Simulation summary

* AlBP$_2$ (P3m1), -1.5% uniaxial strain along [1-100]: PBEsol bulk modulus B$_0$ 112 GPa
* CsCl-type YAg: PBEsol bulk modulus B$_0$ 75 GPa [lab value: bulk modulus 70.1 GPa (single crystal, from measured single-crystal elastic constants)]